Calculated properties

MoTiWS₆, two-dimensional crystal, +1% uniaxial strain in its plane, at right angles to a shortest lattice vector, other dimensions held; optB86b-vdW; IP 6.26 eV
Sn₃NbTe₈ (P-6m2); PBE (remark: doubtful: it includes the strain energy of another functional's geometry); ΔEf -0.04 eV atom⁻¹
RuZrSr₂O₆ (P4/mmm); PBEsol (remark: not the ground state); cell volume per atom 13.0 Å³ per atom
FeTe, two-dimensional crystal; PBEsol (remark: doubtful); net magnetic moment μ 0.95 μB per atom
Sn₃TiS₇Se, two-dimensional crystal; PBEsol; electron affinity χ 6.02 eV
TiHfSr₂O₆ (Pmm2); PBEsol (remark: doubtful); orientationally averaged effective hole mass (harmonic average) 1.375 mₑ
Cu₃Ni (R-3m), +2% biaxial strain in the (0001) plane, other dimensions held; MEAM (force field); strain energy per atom 9.801 meV/atom; average of the two in-plane principal stresses (tension taken as positive) 6.396 GPa
Ga3P2As (Imm2); PBEsol; cell length a 3.896 Å; lattice parameter b 11.69 Å; length of lattice vector c 5.508 Å; density 4.584 g cm⁻³; average nearest-neighbour interatomic distance 2.367 Å
S (P3₁21); PBE (remark: doubtful: it relaxed to a cell whose proportions differ from the given one's by over 8%); calculated energy gap 2.05 eV [measured: S (orthorhombic, Fddd): band gap 2.6 eV]
WSTe (P-6m2), +2.4% biaxial strain in the (0001) plane; PBE+D3(BJ); strain energy per atom 15.29 meV/atom; average of the two in-plane principal stresses (tension taken as positive) 4.839 GPa
MnNi2 (I4/mmm); PBE; net magnetic moment μ 1.51 μB per atom
Sn₄Ni₃ (C2/m); PBE; cell length a 12.31 Å; lattice parameter b 4.101 Å; length of lattice vector c 5.271 Å; density 8.415 g cm⁻³; average nearest-neighbour interatomic distance 2.612 Å; conventional unit cell angle β 105.1 ° [measured: a = 12.214, b = 4.06, c = 5.219 Å (diffraction, on the paper's own axes), density 8.65 g/cm³ (298 K)]
Si₃GeSn₂ (Imm2), +3% uniaxial strain along [010]; PW91+SOC; near-Fermi-level density of states (DOS, window half-width ≈ 0.2 eV) 0.131 states/eV per atom
Na₂ClBr (R-3m); SevenNet-0 (machine-learned potential); single-crystal elastic constant C44 13.38 GPa; ν (Hill average) 0.264; longitudinal sound velocity vl (polycrystalline) 3.740 km/s; shear sound speed (polycrystalline) 2.117 km/s; Debye temperature from elastic constants 239.0 K
B20 MnSi (P213), +2.4% uniaxial strain along [110], other dimensions held; LDA; net magnetic moment μ 0.50 μB per atom [measured: unstrained MnSi (cubic B20, P213): saturation moment per atom 0.2 μB (single crystal, SQUID magnetometry)]
cubic perovskite ZrBaO₃, +4.5% biaxial strain in the (001) plane; PBE; density 5.652 g cm⁻³; average nearest-neighbour interatomic distance 2.321 Å; shortest Zr–neighbor distance in the first coordination shell 2.073 Å; maximum first-shell Zr–neighbour separation r_max 2.213 Å; ε⊥ (normal to the (001) plane) -2.121 % [measured: unstrained ZrBaO3 (cubic, Pm-3m): density 6.26 g/cm³ (theoretical density)]